First-principles data

| Formula | Space group | Theory | Volume [A^3/atom] | observed |
|---|---|---|---|---|
| intermetallic Ir₅ZnGa₄ | P4/mmm | r²SCAN | 13.8 | - |
| cesium barium zinc fluoride (Cs₂BaZn₃F₁₂) | R3̄m | r²SCAN | 16.4 | - |
| Mg2Au2SbAs | Pm | r²SCAN | 21.4 | - |
| thallium lead uranium sulfide (Tl₃Pb₂US₆) | C2/m | r2SCAN+rVV10 | 27.2 | - |
| intermetallic Y₂Fe₂Ni₁₅ | R3̄m | r²SCAN | 12.4 | - |
| intermetallic La₃Zn₄In₇ | C2/m | r²SCAN | 23.9 | - |
| intermetallic SrPd₂Au₄ | I4/mmm | r²SCAN | 19.2 | - |
| lanthanum palladium nitride (La₄PdN₂) | Cmcm | r²SCAN | 22.9 | - |
| C7H6N6O2 | P-1 | r2SCAN+rVV10 | 9.9 | volume 10.58 Å³/atom (295 K, diffraction) |
| CaMnIn2Cl6 | R-3 | r2SCAN+U+rVV10 | 26.8 | - |
| V(SO₄)₂Cl | C2/m | r2SCAN+rVV10 | 13.6 | - |
| Ti2CoIr2AgAl2 | P-4m2 | r²SCAN | 14.4 | - |
| CrCo3P4 | Pm | r²SCAN | 11.5 | - |
| V2Mo | Fmmm | r²SCAN | 14.0 | - |
| La2NiP | Cmcm | r2SCAN+rVV10 | 26.0 | - |
| ordered Sr₂CuW₀.₅Mo₀.₅O₆ | P4/m | r2SCAN+U | 12.4 | - |
| barium gallium rhodium oxide (Ba₂₀Ga₅Rh₇O₄₄) | Pm | r²SCAN | 16.0 | - |
| ytterbium magnesium antimonide (YbMg₂Sb₂) | P3̄m1 | r2SCAN+rVV10 | 27.5 | volume 28.24 Å³/atom (diffraction) |
| intermetallic SrHfCu₄Al₂ | P6̄m2 | r²SCAN | 17.7 | - |
| Cs₂TcClF₅ | I4mm | r²SCAN | 22.5 | - |
| intermetallic Mo₂Co₃Ir₃ | Pm | r²SCAN | 13.2 | - |
| scandium platinum germanide (Sc₂PtGe₂) | C2/m | r²SCAN | 18.3 | - |
| C6H8CuIN2 | P21/c | r2SCAN+rVV10 | 11.2 | volume 11.53 Å³/atom (298 K, diffraction) |
| lanthanum scandium antimonide (La₃ScSb₄) | P2/c | r2SCAN+rVV10 | 32.4 | - |